DFT results

Within CHGNet 0.3.0 (machine-learned potential), TiCrSi3C5 (P3m1, No. 156) (+0.5% biaxial strain in the (0001) plane) is found to have a cell volume per atom of 11.0 Å³/atom. Within DFT-LDA, CsGeSbBr6 (P312, No. 149) (remark: without LO-TO splitting) is found to have a highest Γ-point phonon frequency of 201 1/cm. Measurements on ZnWO4 (P2/c) find a volume of 11.03 Å³/atom (diffraction). Within SevenNet-0 (machine-learned potential), zinc tungstate (ZnWO4) (P2/c, No. 13) is found to have a cell volume per atom of 11.6 Å³/atom. AlNaAsH (P63mc, No. 186) (-2% uniaxial strain along [11-20]) was studied in r²SCAN, where its strain energy equals 2.249 meV atom⁻¹ and its stress along the uniaxial loading direction (positive for tension) equals -1.954 GPa. MnCuScGe2 (I-4m2, No. 119) was studied in GGA-PBEsol, where its ΔH_f equals -0.38 eV per atom. Pb2CdSe3 (P-3m1, No. 164) was studied in GGA-PBEsol (remark: without LO-TO splitting), where its highest Γ-point phonon frequency equals 153 1/cm. Within r²SCAN, RbAsF4 (C2) is found to have a static dielectric constant of 6.0. Within GGA-PBEsol, LiLuOS (P4/nmm) (on the lattice of LiLaOS) (remark: without LO-TO splitting) is found to have a highest Γ-point phonon frequency of 482 1/cm.